Calculated properties

rVV10 run on C2H4S2 [Pna2_1, No. 33] finished: computed bandgap = 1.84 eV
r2SCAN-L run on NaGaCl3Br [Cm, No. 8] finished: computed bandgap = 4.24 eV
HISS run on NbV3Mo2Si2 [Pmm2, No. 25], +1.5% uniaxial strain along [010], other dimensions held finished: computed bandgap = 0.00 eV
HSE06+D3 run on C3H9ClSn [P21/m] finished: computed bandgap = 6.05 eV
SG4 run on Sc2Se3 [Fddd, No. 70], -1% biaxial strain in the (001) plane finished: computed bandgap = 0.24 eV [experimental value: unstrained Sc2Se3 (Fddd): band gap 2.13 eV]
PBEsol run on MnRu5Al4 [P4/mmm, No. 123] finished: computed bandgap = 0.00 eV
LDA run on ScPt2Cd [P4/mmm] finished: computed bandgap = 0.00 eV
HSE12s run on CaAg6Ge2 [P4/mmm, No. 123] finished: computed bandgap = 0.00 eV
HSE12s run on WPt4Ir3 [I4/mmm, No. 139] finished: computed bandgap = 0.00 eV
GW (G₀W₀@r2SCAN) run on Ba4N2HCl [R-3m, No. 166] finished: computed bandgap = 1.89 eV
WC run on Cu6SnO8 [Fm-3m], at 6 GPa finished: computed bandgap = 0.00 eV
LAK run on Cs4Ca2Cl4IBr3 [Amm2] finished: computed bandgap = 4.79 eV
evGW@r2SCAN run on MgCdZn4O6 [P3, No. 143], +1.5% biaxial strain in the (0001) plane finished: computed bandgap = 3.28 eV
HSE06 run on ZrMnPd6 [P4/mmm] finished: computed bandgap = 0.00 eV
HSE06 run on ordered InP0.5Sb0.5 [P-4m2, No. 115] finished: computed bandgap = 0.00 eV
LDA (VWN) run on NdSH [P4/nmm, No. 129] finished: computed bandgap = 0.00 eV
PBEsol run on RbNiF3 [Pm-3m, No. 221], on the lattice of KNiF3 finished: computed bandgap = 1.29 eV
HSE06 run on RbSeO2F [P2_1/m, No. 11], +1.6% biaxial strain in the (001) plane, other dimensions held finished: computed bandgap = 5.25 eV
r2SCAN50 run on InS [Pnnm, No. 58], +1.5% uniaxial strain along [001], other dimensions held (remark: doubtful: a control may not isolate what it is meant to, or may not be quite as described) finished: computed bandgap = 4.85 eV [experimental value: unstrained InS (Pnnm): band gap 1.9 eV (single crystal, 300 K, optical measurements)]
LDA run on IrCo3 [P-6m2] (remark: not the ground state) finished: computed bandgap = 0.00 eV
HISS run on Fe2Pt3Ni2 [I4mm, No. 107] finished: computed bandgap = 0.00 eV
HSE03 run on AuAg [Pm-3m] finished: computed bandgap = 0.00 eV
HSE06@PBE run on AgAsF4 [Pmn2_1, No. 31] finished: computed bandgap = 4.05 eV
HSE06 run on CsNaHgBi [R3m] finished: computed bandgap = 0.00 eV
HSE06 run on K2Mn2STeSe [Cm, No. 8] finished: computed bandgap = 2.27 eV
PBEsol run on Sr2PtNiO6 [R-3, No. 148] (remark: doubtful: the gap is so narrow that the bands may be crossed or inverted) finished: computed bandgap = 0.03 eV
rMS-RPBEl run on Sc6LuGaO [F-43m], on the lattice of Y6LuGaO finished: computed bandgap = 0.00 eV
r2SCAN run on Cu2ZnGa2S5 [Cm] finished: computed bandgap = 0.87 eV
HSE06 run on YSb2O4Cl [P4/mmm, No. 123] finished: computed bandgap = 1.70 eV
HISS run on NiCo4Ge2 [R-3m], -0.75% biaxial strain in the (0001) plane finished: computed bandgap = 0.00 eV
r2SCAN+rVV10 run on Sb2O3 [Cmcm, No. 63] finished: computed bandgap = 1.48 eV [experimental value: Sb2O3 (phase not stated): band gap 4.2 eV]
HSE06 run on PbSn4S5 [R-3m, No. 166], +2.4% uniaxial strain along [0001], other dimensions held finished: computed bandgap = 0.00 eV